{"compound": "Rb4Pb9", "space_group": "P21/m, No. 11", "method": "DFT-r2SCAN", "b-axis hole effective mass [m_0]": 0.31, "effective mass of holes at 19° to the ab-plane normal [m_0]": 0.40, "hole band mass in a direction inclined at 19° to [100] [m_0]": 11}
{"compound": "hexagonal iron monostannide", "method": "DFT-r2SCAN", "cell volume per atom [Å³ per atom]": 18.4, "experimental value": "volume = 18.15 Å³/atom (diffraction)"}
{"compound": "palmierite-type barium orthovanadate", "method": "DFT-r2SCAN", "splitting of the top two valence bands [eV]": 0.00}
{"compound": "Ti4PdCu", "space_group": "P4/mmm, No. 123", "method": "DFT-r2SCAN", "ε_1 at 633 nm": -3.6, "imaginary part of the dielectric function at 633 nm": 33}
{"compound": "SrCaCuSb2", "space_group": "Cmc21, No. 36", "method": "r²SCAN+rVV10", "N(E_F) [per eV per atom]": 0.53}
{"compound": "K3Ba3IrO8", "space_group": "R-3m, No. 166", "method": "DFT-r2SCAN", "unscreened plasma frequency [eV]": 1.07, "rms electron group velocity at E_F [×10⁵ m/s]": 1.12, "bulk resistivity × electron mean free path [×10⁻¹⁶ Ω m²]": 51.7, "lowest plasma frequency ω_p [eV]": 0.62, "maximum plasma energy ħω_p [eV]": 1.24, "ρλ product along the best axis [×10⁻¹⁶ Ω m²]": 40.4}
{"compound": "AgCu2InF8", "space_group": "I-4, No. 82", "method": "r²SCAN+U", "4d orbital population per Ag atom (occupied states)": 9.9, "barycentre of the filled part of the Ag 4d band referenced to the valence band edge E_v [eV]": -0.57, "3d orbital population per Cu atom (occupied states)": 9.1, "barycentre of the filled part of the Cu 3d band referenced to the valence band edge E_v [eV]": -4.54, "5s orbital population per In atom (occupied states)": 0.4, "barycentre of the filled part of the In 5s band referenced to the valence band edge E_v [eV]": -7.30}
{"compound": "Ba2CoRhO6", "space_group": "I4/mmm, No. 139", "method": "r²SCAN+U", "relative change in magnetic moment per unit volumetric strain, (dM/M)/(dV/V)": 0.02, "incompressibility K [GPa]": 143}
{"compound": "ScHfB4", "space_group": "Immm", "method": "DFT-r2SCAN", "unscreened Drude plasma energy [eV]": 5.44, "smallest principal value of unscreened ħω_p [eV]": 5.25, "lowest plasmon frequency [eV]": 1.44, "extent of the optically clear region above the plasmon energy [eV]": 0.00, "solar absorptance of an opaque sample [%]": 50, "luminous transmittance of a 10 nm thick film [%]": 32}
{"compound": "Ce5Si4", "space_group": "P41212, No. 92", "method": "DFT-r2SCAN", "5d orbital population per Ce atom (occupied states)": 2.2, "occupied Ce 5d band centre relative to E_F [eV]": -1.89, "4f orbital population per Ce atom (occupied states)": 1.1, "occupied Ce 4f band centre relative to E_F [eV]": -0.38, "3p orbital population per Si atom (occupied states)": 2.8, "occupied Si 3p band centre relative to E_F [eV]": -2.10}
{"compound": "Y3MgZn2", "space_group": "P4/mmm, No. 123", "method": "DFT-r2SCAN", "N(E_F) [per eV per atom]": 0.82}
{"compound": "AgAlCr4S8", "space_group": "F-43m, No. 216", "method": "DFT-r2SCAN", "CBM effective mass [m_0]": 0.91}